We ran GGA-PBEsol on hexagonal lutetium sesquioxide and found that its volume is 12.5 Å³/atom. Experimentally, Lu2O3 (I213) has a volume of 13.94 Å³/atom (diffraction).
When Ge4MoTaTi6 [#12] is calculated with MACE-MPA-0 (machine-learned potential), the formation energy is -0.49 eV/atom.
We ran TASK on monoclinic HfO2 [P21/c] and found that its theoretical smallest direct gap is 5.550 eV. As measured, HfO2 (P21/c) has a smallest direct gap of 5.61 eV (monoclinic, powder, 300 K, diffuse reflectance).
We ran r²SCAN on CuGeLu [#194] (keeping the LuCuSi lattice) and found that its density of states within about 0.2 eV of the Fermi level is 0.327 states/eV per atom.
When A15 V3Ir [Pm-3n] (+3.6% biaxial strain in the (111) plane, other dimensions held) is calculated with GGA-PBEsol (remark: without LO-TO splitting), the highest zone-center phonon frequency is 296 cm-1.
We ran GGA-PBEsol on Co2Fe3Ni [#12] and found that its bulk modulus is 208 GPa.
When Ba2ScAsS2O4 [I4/mmm] is calculated with vdW-DF2, the theoretical band gap is 0.00 eV.
When CoFe2NiP4Pd4 [#121] is calculated with GGA-PBEsol, the density of states within about 0.4 eV of the Fermi level is 0.399 states/eV per atom, the shear modulus (Hill average) is 73.61 GPa, the Young's modulus (Hill average) is 197.9 GPa, the highest zone-centre vibration of the computed cell is 461.5 cm⁻¹, the energy of mixing from FeCoPd2P2 and FeNiPd2P2 in the P-4m2 structure is -8.326 meV/atom and the Poisson's ratio (Hill average) is 0.344.